Calculated properties

NaAlSeS (I212121) / DFT-r2SCAN / electrons per atom (filled shells, Al 3p): 1.6 / electrons per atom (filled shells, Se 4p): 4.9 / band centre from the valence band top (filled shells, Se 4p): -1.29 eV / electrons per atom (filled shells, S 3p): 4.9 / band centre from the valence band top (filled shells, S 3p): -1.67 eV
PtTe₂ (P6₃mc) / r2SCAN+rVV10 / volume: 26 Å³ per atom; vs expt.: PtTe2 (P-3m1): volume = 24.43 Å³/atom (diffraction)
ZnNaKH₄ (P2₁/m) / DFT-r2SCAN / nearest neighbours (Zn–H): 1.62 Å / nearest neighbours (Na–H): 2.42 Å / nearest neighbours (K–H): 2.65 Å
Ba2Sn3Bi4 (P-1) / r2SCAN+rVV10 / mean Bader basin volume (Ba): 30.0 Å³ / mean Bader basin volume (Sn): 35.0 Å³ / mean Bader basin volume (Bi): 38.3 Å³
Li2Lu3Ge3 (Cmcm) / DFT-r2SCAN / magnetic moment: 0.1 μB per atom
Pd₅Si (Cmcm) / DFT-r2SCAN / interband ε2 (3 eV): 11 / interband ε2 (5 eV): 4.9
Sn₆Au₅ (C2/m) / DFT-r2SCAN / interband ε2 (0.5 eV): 151 / interband ε2 (0.75 eV): 102 / interband ε2 (1 eV): 64 / interband ε2 (1.25 eV): 51 / interband ε2 (1.5 eV): 37 / interband ε2 (2 eV): 22
SnIn₅La₆ (Cmmm) / DFT-r2SCAN / shear modulus: 14.0 GPa / Young's modulus: 38.4 GPa / Poisson ratio: 0.37 / density: 6.83 g/cm³ / hydrostatic bulk modulus: 50.9 GPa / universal anisotropy index: 9.8
SnCr₂ZnO₆ (R3) / r2SCAN+U / bulk over shear modulus: 2.14 / longitudinal sound speed: 7.42 km/s / transverse sound speed: 3.98 km/s / mean sound speed: 4.44 km/s / Debye temperature: 604 K / minimum lattice thermal conductivity: 1.8 W/(m K)
ZnIrNb₂ (Pmmm), recoil-free γ-ray resonance absorption by iridium-193 / DFT-r2SCAN / isomer shift against Ir metal (Ir): 0.97 mm/s
Ba6AsTe2I3 (C2/m) / r2SCAN+rVV10 / states at the Fermi level per eV per atom of its element (Ba 5d): 0.70 / states at the Fermi level per eV per atom of its element (As 4s): 0.001 / states at the Fermi level per eV per atom of its element (As 4p): 0.048 / states at the Fermi level per eV per atom of its element (Te 5s): 0.001 / states at the Fermi level per eV per atom of its element (Te 5p): 0.035 / states at the Fermi level per eV per atom of its element (I 5p): 0.032
Cu₂TlO₂ (Imma) / DFT-HSE06 / theoretical band gap: 2.1 eV
Sn₄InCu₃Sr₂ (P4̄m2), recoil-free γ-ray resonance absorption by tin-119 / DFT-r2SCAN / mean isomer shift against CaSnO3 or SnO2: 1.94 mm/s
TcKF₆ (Fm3̄m) / DFT-HSE06 / theoretical least direct gap: 2.14 eV
Y₆Te₃Se₂ (R3̄m) / r2SCAN+rVV10 / shear modulus: 34.0 GPa / Young's modulus: 87.4 GPa / Poisson ratio: 0.29 / density: 5.82 g/cm³ / hydrostatic bulk modulus: 67.7 GPa / universal anisotropy index: 2.0
Pb₇Sr₂O₁₆ (R3̄) / DFT-r2SCAN / formation energy: -1.4 eV per atom
PbNa₄Cl₆ (Cmcm) / DFT-r2SCAN / mean Bader basin volume (Na): 9.1 Å³ / mean Bader basin volume (Pb): 23.8 Å³ / mean Bader basin volume (Cl): 33.5 Å³
RuBiY₂O₈ (Cmmm) / DFT-HSE06 / sizes of the largest moments within atomic spheres (Ru): 0.59 μB
VAgBr₄ (C2/c) / r2SCAN+U+rVV10 shifted to the HSE06 gap / theoretical onset above band gap: 0.15 eV / onset of direct absorption at 10 per μm: 2.14 eV / efficiency of an ideal solar cell 0.5 μm thick by direct absorption: 20.6 %
AlGa₄Zn₃La₂ (P4̄m2) / DFT-r2SCAN / interband ε2 (3 eV): 20 / interband ε2 (5 eV): 8.4
GaFeNaH₆ (P312) / DFT-r2SCAN / electron effective mass: 1.10 electron masses
filled skutterudite Fe₄EuSb₁₂ / DFT-r2SCAN / formation energy: -0.1 eV per atom
Rh₂ScSb (I4/mmm) / DFT-r2SCAN / resistivity times mean free path along worst axis: 44.9 ×10⁻¹⁶ Ω m²
V₂Zn₃Pb₃TeO₁₄ (P321) / DFT-r2SCAN / formation energy: -1.8 eV per atom
BaMoN3 (C2/m) / DFT-r2SCAN / volume: 17 Å³ per atom
VHfTe₄ (P2/m) / r2SCAN+rVV10 / volume: 29 Å³ per atom
TiRh5In4 (P4/mmm) / DFT-r2SCAN / electrons per atom (filled shells, Ti 3d): 2.7 / band centre from the Fermi level (filled shells, Ti 3d): -3.05 eV / electrons per atom (filled shells, Rh 4d): 8.5 / band centre from the Fermi level (filled shells, Rh 4d): -2.73 eV / electrons per atom (filled shells, In 5s): 1.0 / band centre from the Fermi level (filled shells, In 5s): -6.98 eV
TcPuPH₂ (Cmcm) / DFT-r2SCAN / nearest neighbours (Tc–H): 1.76 Å / nearest neighbours (Pu–H): 2.25 Å / nearest neighbours (Tc–P): 2.54 Å
Cu₂ScGe₂ (I4/mmm) / DFT-r2SCAN / field gradient Vzz (Sc): 0.93 ×10²¹ V/m² / field gradient's asymmetry (Sc): 0.00 / quadrupole coupling size (Sc): 4.95 MHz / highest NQR line (Sc): 1.06 MHz / field gradient Vzz (Cu): -0.30 ×10²¹ V/m² / field gradient's asymmetry (Cu): 0.00
As₂S₃ (Pnma) / r2SCAN + SOC / valence spin splitting: 0.00 meV / valence spin splitting coefficient α: 0.00 eV Å / conduction spin splitting: 0.00 meV / conduction spin splitting coefficient α: 0.00 eV Å
NiSrC (P4/nmm) / DFT-HSE06 / theoretical band gap: 0.0 eV
Al₄AuRhY₂ (Amm2) / DFT-r2SCAN / states at Fermi level with spin-orbit coupling: 0.38 per eV per atom